Computed values

ordered Ga₀.₂₅Al₀.₇₅As (No. 121), substitutional Si impurity at the Al site (site 1 of 2), 1 in 15 / PBEsol (remark: doubtful) / substitution energy: 1.6 eV
CoMn (No. 221) / AM05 / net moment: 2.0 μB per atom
t-LaNbO₄, substitutional Ta impurity at the Nb site, 1 in 8 / optB88-vdW / theoretical widest gap near the Fermi level: 4.173 eV / theoretical gap between filled and empty levels: 4.173 eV [experiment: LaNbO4 (C2/c): optical gap = 4.35 eV (from a fit that allows for excitons, at an unstated temperature, by diffuse reflectance, on a powder)]
Y₂Sc₂CSb₂ (100) surface (No. 139), 4.4 Å film / r²SCAN / work function: 3.2 eV